With PBE+U, we obtain for CsK₂Fe₂O₄ (#63) a maximum spin magnetic moment on a single atom of 3.720 μ_B.
As measured, unstrained NaMnO2 (P-1) has an ordered moment of 2.92 μB (for Mn, neutron powder diffraction). Calculations on sodium manganese dioxide (#2) (-3% biaxial strain in the (001) plane) with B3LYP yield a maximum spin magnetic moment on a single atom of 3.622 μ_B.
With DFT (PBEsol), we obtain for NbV₃O₈ (#8) (remark: doubtful) a maximum spin magnetic moment on a single atom of 1.115 μ_B.
With HSE06 hybrid DFT, we obtain for KRbMn₂O₃ (#166) (at 3 GPa) a maximum spin magnetic moment on a single atom of 3.563 μ_B.
Calculations on Na₈Ag₆Mn₂O₉ (#147) with PBE+U yield a maximum spin magnetic moment on a single atom of 4.490 μ_B.
With r2SCAN meta-GGA, we obtain for Pt3NiO4 (R-3) a maximum spin magnetic moment on a single atom of 1.590 μ_B.
Experiment gives unstrained FeP (MnP-type orthorhombic, helimagnetic, Pnma) an ordered moment of 0.46 μB (for Fe, neutron diffraction). Calculations on MnP-type FeP (Pnma) (+1.12% shear strain between [010] and [001]) with DFT (PBE) yield a maximum spin magnetic moment on a single atom of 0.714 μ_B.
With DFT (PBEsol), we obtain for Li2MnF6 (P-3m1) a maximum spin magnetic moment on a single atom of 2.721 μ_B.
In experiments on LiCoF4 (P21/c), the ordered moment is 3.62 μB (for Co, 2 K, neutron powder diffraction). With DFT (PBE), we obtain for LiCoF₄ (#14) (remark: not the ground state) a maximum spin magnetic moment on a single atom of 3.115 μ_B.
With DFT (PBE), we obtain for Ni2VSb (Fm-3m) (on the lattice of Ni2MnSb) a maximum spin magnetic moment on a single atom of 1.430 μ_B.
With HSE06 hybrid DFT, we obtain for FeCr₂Te₄ (#227) a maximum spin magnetic moment on a single atom of 3.367 μ_B.
With PBE+U, we obtain for NiWO₃F₂ (#63) a maximum spin magnetic moment on a single atom of 1.840 μ_B.
As measured, CrPS4 (C2/m) has an ordered moment of 2.8 μB (for Cr, give or take 0.1, at 3 K, by neutron diffraction, on a powder). Calculations on chromium thiophosphate (#12) (-0.75% biaxial strain in the (001) plane) with DFT-LDA yield a maximum spin magnetic moment on a single atom of 3.012 μ_B, a strain-induced change in total energy of 0.914 meV per atom and a mean in-plane stress σ∥ (positive = tensile) of -1.055 GPa.
With HSEsol, we obtain for VNbAs₂Cl₂ (#10) a maximum spin magnetic moment on a single atom of 2.253 μ_B.
With HSE03, we obtain for In₂MnPbTe₄ (#121) a maximum spin magnetic moment on a single atom of 4.396 μ_B.
Calculations on VGa₃O₆ (#146) with r2SCAN meta-GGA yield a maximum spin magnetic moment on a single atom of 1.840 μ_B.
Calculations on NaBaCo₂F₇ (#74) with PBE+U yield a maximum spin magnetic moment on a single atom of 2.790 μ_B.
With DFT (PBE), we obtain for Cr3MnNi2B4 (Cmcm) a maximum spin magnetic moment on a single atom of 0.840 μ_B.
Calculations on VSn₂S₆ (#164) with HSE03 yield a maximum spin magnetic moment on a single atom of 1.215 μ_B.
With DFT (PBE), we obtain for Mn₃Ni₉Ge₄ (#123) a maximum spin magnetic moment on a single atom of 3.290 μ_B.
With DFT (PBE), we obtain for Mo₆Fe₁₁B₅ (#12) a maximum spin magnetic moment on a single atom of 2.210 μ_B.
With DFT (PBEsol), we obtain for SrEu₃O₄ (#221) a maximum spin magnetic moment on a single atom of 6.734 μ_B.
Calculations on Bi₂FeInO₆ (#146) with r2SCAN meta-GGA yield a maximum spin magnetic moment on a single atom of 4.071 μ_B.
Calculations on Ti3VO8 (P-4m2) (-3% uniaxial strain along [001]) with DFT (PBE) yield a maximum spin magnetic moment on a single atom of 0.935 μ_B, a strain-induced change in total energy of 3.740 meV per atom and a σ (uniaxial, tension positive) of -3.289 GPa.
Calculations on CoCr2O4 (F-43m) (-2.25% biaxial strain in the (111) plane) with r2SCAN meta-GGA yield a maximum spin magnetic moment on a single atom of 2.893 μ_B, a strain-induced change in total energy of 12.47 meV per atom and a mean in-plane stress σ∥ (positive = tensile) of -8.459 GPa.
With AM05, we obtain for cubic perovskite rubidium manganese fluoride a maximum spin magnetic moment on a single atom of 4.502 μ_B.
Experimentally, CoBr2 (P-3m1) has an ordered moment of 2.8 μB (hexagonal, for Co, neutron diffraction). With DFT-LDA, we obtain for CdI2-type cobalt(II) bromide a maximum spin magnetic moment on a single atom of 2.317 μ_B, a polycrystalline shear modulus in the Voigt-Reuss-Hill approximation of 15.61 GPa, a polycrystalline Young's modulus (Hill) of 40.50 GPa, a C11 of 77.69 GPa, a C12 of 34.50 GPa and a C13 of 16.22 GPa.
With DFT (PBE), we obtain for LiNd₂AgP₄ (#115) a maximum spin magnetic moment on a single atom of 2.851 μ_B.
With DFT (PBEsol), we obtain for manganese selenide (#166) a maximum spin magnetic moment on a single atom of 4.081 μ_B.
With PBE+U, we obtain for Tl₂Ti₂V₂O₁₁ (#12) a maximum spin magnetic moment on a single atom of 0.950 μ_B.
Calculations on SrGeCrNbO6 (F-43m) with DFT (PBE) yield a maximum spin magnetic moment on a single atom of 2.622 μ_B.
Calculations on filled skutterudite LaCo₄P₁₂ with DFT (PBE) yield a maximum spin magnetic moment on a single atom of 0.000 μ_B.